{"formula": "C7H4Br2Se", "sg": "P2_1/m", "xc": "PBEsol+D3(BJ)", "remark": "doubtful", "electron effective mass [m0]": 1.33}
{"formula": "VTaFe4", "sg": "F-43m", "xc": "LDA (VWN)", "remark": "doubtful", "magnetic moment per atom [μB/atom]": 0.70}
{"formula": "In3GeN", "sg": "Pm-3m", "case": "at 12 GPa", "xc": "WC", "density of states N(E) averaged over approximately E_F ± 0.2 eV [states/eV per atom]": 0.203}
{"formula": "NbTiMoSe6", "sg": "P3m1", "case": "keeping the NbTiMoS6 lattice", "xc": "rVV10", "density of states N(E) averaged over approximately E_F ± 0.2 eV [states/eV per atom]": 0.427}
{"formula": "Cs2InCrBr6", "sg": "Fm-3m", "xc": "PBEsol", "remark": "not the ground state", "lowest optical-branch frequency at the BZ center (negative for an imaginary mode) [cm⁻¹]": 16.91}
{"formula": "CsO2Cl", "sg": "Cmcm", "case": "-3% equibiaxial strain in (100)", "xc": "HSE06", "lattice constant a [Å]": 6.789, "lattice parameter b [Å]": 6.701, "lattice parameter c [Å]": 8.228, "density [g/cm3]": 3.555, "mean NN distance [Å]": 1.949, "min. Cs–1NN distance [Å]": 3.146}
{"formula": "Ba2CaTaO6", "sg": "C2/m", "xc": "r2SCAN", "min. Ta–1NN distance [Å]": 1.989, "d_max from Ta to its first coordination shell [Å]": 1.990}
{"formula": "HfZr2Pt4Bi4", "sg": "I-42m", "xc": "WC", "computed smallest direct gap [eV]": 0.603}
{"formula": "In2WBr6", "sg": "Fm-3m", "xc": "PBEsol", "remark": "without LO-TO splitting", "ω_max(Γ) [cm⁻¹]": 226}
{"formula": "Ni2HgGa", "sg": "P4_2/mmc", "xc": "r2SCAN", "V/N [Å^3/atom]": 13.7}
{"formula": "TiMo3Ge8", "sg": "Pm", "xc": "r2SCAN", "V/N [Å^3/atom]": 15.9}
{"formula": "FeCoSi", "sg": "P3m1", "xc": "r2SCAN", "magnetic moment per atom [μB/atom]": 1.00}
{"formula": "Au3InSb2", "sg": "Cmcm", "case": "uniaxial strain ε = -1% along [100]", "xc": "PBEsol", "R(589 nm) [%]": 78.25, "index of refraction at 589 nm": 1.770, "optical extinction coefficient at a wavelength of 589 nm": 4.988, "index of refraction at 193 nm": 0.961, "optical extinction coefficient at a wavelength of 193 nm": 1.866}
{"formula": "CrPt5", "sg": "Pm", "case": "uniaxial strain ε = +2.4% along [010]", "xc": "PET-OMat-S (machine-learned potential)", "V/N [Å^3/atom]": 15.4}
{"formula": "V4CuNi3", "sg": "Fmm2", "case": "+1.5% equibiaxial strain in (001)", "xc": "r2SCAN", "d_max from Cu to its first coordination shell [Å]": 2.636, "strain perpendicular to the (001) plane [%]": -1.207}
{"formula": "ScTlTe3", "sg": "Cmc2_1", "case": "keeping the ScInTe3 lattice", "xc": "HSE06+D3(BJ)", "computed electronic band gap [eV]": 0.38}
{"formula": "BaAgNiAl5", "sg": "C2/m", "case": "uniaxial strain ε = +0.75% along [010]", "xc": "PET-MAD-S 1.6 (machine-learned potential)", "V/N [Å^3/atom]": 19.6}
{"formula": "CrIr2Ge", "sg": "Fm-3m", "xc": "r2SCAN", "lowest optical-branch frequency at the BZ center (negative for an imaginary mode) [cm⁻¹]": 107.4}
{"formula": "Rb2InBiBr6", "sg": "Fm-3m", "xc": "GW (G0W0 from r2SCAN)", "computed smallest direct gap [eV]": 1.629, "optical transition energy (median) [eV]": 4.072}
{"formula": "Ta2TiWCo8", "sg": "P-4m2", "case": "at 4 gigapascals", "xc": "LAK", "remark": "doubtful", "magnetic moment per atom [μB/atom]": 1.09}
{"formula": "ScSb3Se4Te2", "sg": "Cm", "case": "-3% [010] uniaxial strain, lateral dimensions fixed", "xc": "r2SCAN+rVV10", "electron effective mass [m0]": 0.32}
{"formula": "C7H9NO2S", "sg": "P1", "case": "at 2 gigapascals", "xc": "HSE06+D3", "V/N [Å^3/atom]": 8.6, "measured": "C7H9NO2S (P1) at ambient pressure: volume = 10.14 Å³/atom (295 K, diffraction)"}
{"formula": "Pb4GeS4Se", "sg": "R3m", "xc": "OFR2", "computed smallest direct gap [eV]": 0.546}
{"formula": "Hg4SSeTe2", "sg": "Ama2", "xc": "PBEsol", "relative energy E_rel (reference: I-42m ordering) [meV/atom]": -5.499}
{"formula": "corundum-type Mg4Ta2O9", "sg": "P-3c1", "case": "+1.5% (0001) biaxial strain, out-of-plane dimension fixed", "xc": "r2SCAN", "strain-induced change in total energy [meV/atom]": 5.696, "mean biaxial stress (tension positive) [GPa]": 5.963}
{"formula": "Ti2ZrSeTe5", "sg": "P3m1", "case": "on the lattice of Hf2ZrSeTe5", "xc": "r2SCAN+D3(BJ)", "density of states N(E) averaged over approximately E_F ± 0.2 eV [states/eV per atom]": 0.371}
{"formula": "C10H6Cl2N2S2", "sg": "P-1", "xc": "LDA", "computed electronic band gap [eV]": 2.49}
{"formula": "Ba3Sc2Cu2O5S2", "sg": "I4/mmm", "xc": "r2SCAN", "electron effective mass [m0]": 0.46}
{"formula": "CdCu2I4", "sg": "I-42m", "xc": "r2SCAN", "bulk modulus B [GPa]": 21}
{"formula": "Li2UO4", "sg": "I4/mmm", "xc": "r2SCAN", "direction-averaged hole mass m_h (harmonic mean) [m0]": 3.326}
{"formula": "CdSnSb2", "sg": "Pmn2_1", "xc": "TASK", "density of states N(E) averaged over approximately E_F ± 0.4 eV [states/eV per atom]": 0.080}
{"formula": "Zn2Al", "sg": "Immm", "xc": "PET-MAD-S 1.6 (machine-learned potential)", "bulk modulus B [GPa]": 68}